Calculated properties

| compound | space group | system | method | remark | result | measured |
|---|---|---|---|---|---|---|
| MoReS4 | R3m | at 6 GPa | r2SCAN+D3(BJ) | - | volume change -9.730 % | - |
| ordered Si0.5Ge0.5 | Pnma, no. 62 | ε_[010] = +2%, uniaxial | MACE-MPA-0 (machine-learned potential) | - | atomic volume 22.1 Å^3/atom | - |
| cubic barium zirconate | - | - | revPBE | - | atomic volume 15.4 Å^3/atom | volume 14.73 Å³/atom (diffraction) |
| Ni5Pt3CoFe3 | Pmm2, no. 25 | - | PET-OMat-S (machine-learned potential) | - | atomic volume 12.4 Å^3/atom | - |
| In2PI | P-6m2, no. 187 | 2 GPa | LDA | - | atomic volume 29.9 Å^3/atom | - |
| AlAg | Cmmm, no. 65 | - | PBE | - | atomic volume 17.3 Å^3/atom | AlAg (R-3m): volume 17.18 Å³/atom (diffraction) |
| GaAlCu2O4 | P-3m1, no. 164 | biaxially strained by -3% in the (0001) plane, cell otherwise fixed | TPSS | doubtful | harmonic mean of the directional hole effective masses 1.881 m0 | - |
| AlInB2N4 | R3m, no. 160 | - | LDA | doubtful: it includes the strain energy of another functional's geometry | ΔHf -0.87 eV per atom | - |
| tetragonal tantalum | P4_2/mnm, no. 136 | ε_[001] = -3%, uniaxial | spline MEAM (force field) | - | atomic volume 18.4 Å^3/atom | unstrained Ta (P-421m): volume 18.44 Å³/atom (295 K, diffraction) |
| rock-salt GeC | Fm-3m | - | r2SCAN+D3(BJ) | doubtful: it includes the strain energy of another functional's geometry | ΔHf 1.20 eV per atom | - |
| CrSi2 | P6422 | - | TPSS | - | atomic volume 11.6 Å^3/atom | volume 12.02 Å³/atom (diffraction) |
| Hg2Ge2N3Cl3 | R3, no. 146 | - | r2SCAN+D3(BJ) | - | calculated band gap 0.57 eV | - |
| ZrRuBi | P-62m | - | PBEsol | - | calculated band gap 0.00 eV | - |
| NbZrSr2O6 | I4/m, no. 87 | (100) in-plane biaxial strain of +2.4% | PBE | - | electronic DOS in a window of about ±0.2 eV centered on the Fermi energy 0.259 states/eV per atom; strain energy per atom 13.54 meV/atom; mean in-plane stress (negative in compression) 6.411 GPa | - |
| Ga2AlP3 | I-4m2 | -1.5% biaxial strain in the (001) plane | MACE-MPA-0 (machine-learned potential) | - | wavenumber of the lowest-lying optical phonon at the Brillouin zone centre (negative if imaginary) 89.63 1/cm | - |
| VPF | Cmmm, no. 65 | - | PBEsol | not the ground state | electronic DOS in a window of about ±0.2 eV centered on the Fermi energy 0.543 states/eV per atom; DOS spin polarization near EF 60.06 %; maximum site-projected spin moment 1.592 Bohr magnetons | - |
| sodium lanthanum titanate | I-42m, no. 121 | (001) in-plane biaxial strain of +1.2% | HSE06 | - | calculated band gap 3.49 eV | - |
| zinc telluride | - | (001) in-plane biaxial strain of -0.5% | PBE | without LO-TO splitting | ω_max(Γ) 169 1/cm | unstrained ZnTe (zinc blende, F-43m): highest zone-centre phonon 177 cm⁻¹ (single crystal, 300 K, off-resonance Raman) |
| MgZn2Se3 | Immm | - | PBEsol | - | ΔHf -0.67 eV per atom | - |
| W | Im-3m | - | revPBE | - | atomic volume 16.3 Å^3/atom | volume 15.85 Å³/atom (diffraction) |
| cubic perovskite BiFeO3 | - | - | r2SCAN | - | atomic volume 11.6 Å^3/atom | BiFeO3 (R3c): volume 12.47 Å³/atom (295 K, diffraction) |
| ZnCd4SeS4 | Cm, no. 8 | ε_[010] = -2.4%, uniaxial | Stillinger-Weber (force field) | - | atomic volume 24.0 Å^3/atom | - |
| W3MoO12 | I4mm | +1.6% uniaxial strain along [001] | PET-OMat-S (machine-learned potential) | - | strain energy per atom 1.904 meV/atom; longitudinal stress in uniaxial tension (+) or compression (−) 2.491 GPa | - |
| LiRhAl2 | Fm-3m | - | MS2 | - | electronic DOS in a window of about ±0.2 eV centered on the Fermi energy 0.367 states/eV per atom; mean Fermi speed 8.266 10⁵ m/s | - |
| ordered Ge1.5Si1.5N4 | C2, no. 5 | biaxially strained by +2.4% in the (010) plane, cell otherwise fixed | PBEsol | - | calculated band gap 2.17 eV | - |
| FeKSe2 | C2/c, no. 15 | (001) in-plane biaxial strain of -1.5% | PBEsol | - | atomic volume 25.0 Å^3/atom | - |
| ScTlS2 | P63/mmc | -1% biaxial strain in the (10-10) plane | PBEsol | without LO-TO splitting | ω_max(Γ) 362 1/cm | - |
| GaAg2Li | Fm-3m, no. 225 | - | PBEsol | without LO-TO splitting | ω_max(Γ) 351 1/cm | - |
| ordered Si0.25Ge0.75 | P-6m2, no. 187 | - | PBEsol | without LO-TO splitting | ω_max(Γ) 452 1/cm | - |
| ordered ReS0.5Se1.5 | - | two-dimensional (2D) nanosheet | PBEsol+SOC | doubtful: the cells may differ in a second way, such as a distortion that only some of them made, so their differences needn't come from the stated change | electronic DOS in a window of about ±0.2 eV centered on the Fermi energy 0.269 states/eV per atom | - |
| VW3Si5 | Imm2, no. 44 | - | PBEsol | - | magnetization M 0.10 μ_B/atom | - |
| h-BN | P63/mmc | - | rev-vdW-DF2 | doubtful | harmonic mean of the directional hole effective masses 0.935 m0 | - |